1. Cd4Hg2S3Se3 in Pmm2: DFT-HSE06 computed largest spacing between adjacent energy levels near the Fermi level 1.107 eV, computed energy of the lowest unoccupied state relative to the highest occupied state 1.107 eV
2. In₃Te(110) surface in P4/mmm, 8.3 Å thick: DFT-HSE06 computed Eg 0.0 eV
3. NaGeBiTe₃(112̄0) surface in P3m1, 10.8 Å thick: HISS electron affinity (EA) 3.9 eV
4. Li2In2STe3 in C2, neutral In vacancy, 32-atom cell, from the pure elements: DFT-HSE06 defect formation energy 3.6 eV
5. TiCaSb₂ in R3̄m: DFT-HSE06 D(E) averaged from about 0.4 eV below to about 0.4 eV above EF 0.257 states/eV per atom
6. zirconium trisulfide in P2₁/m: HSE06+D3(BJ) direction-averaged hole mass mh (harmonic mean) 0.649 m_e; vs lab value: hole mass = 0.49 m_e (along a, nano-ARPES)
7. Fe₆V₇ in R3̄m: DFT-PBEsol bulk modulus 232 GPa
8. NiCo₂ in I4₁/amd: EV93 D(E) averaged from about 0.4 eV below to about 0.4 eV above EF 1.017 states/eV per atom, spin polarization near the Fermi level -71.63 %, largest local spin magnetic moment μ_spin 1.762 Bohr magnetons
9. Nb5C2 in C2/c, (110) surface, 10.0 Å film: PET-OMAD-S (machine-learned potential) E_surf 2.8 J m⁻²
10. IrZr₆Te₂ in P31m, neutral vacancy on the Te sublattice, supercell of 27 atoms: HSE12s D(E) averaged from about 0.4 eV below to about 0.4 eV above EF 0.676 states/eV per atom
11. Ni₅Si, slab model of the (010) surface, ~11 Å thick: DFT-HSE06 D(E) averaged from about 0.2 eV below to about 0.2 eV above EF 0.238 states/eV per atom, spin polarization near the Fermi level -1.68 %, largest local spin magnetic moment μ_spin 0.819 Bohr magnetons
12. Pd₅PtY₂ in Pbam, neutral antisite Pt on the Y sublattice, 32 atoms per supercell, pure elements as reference: DFT-r2SCAN (remark: doubtful: it includes the strain energy of another functional's geometry) defect formation energy 3.6 eV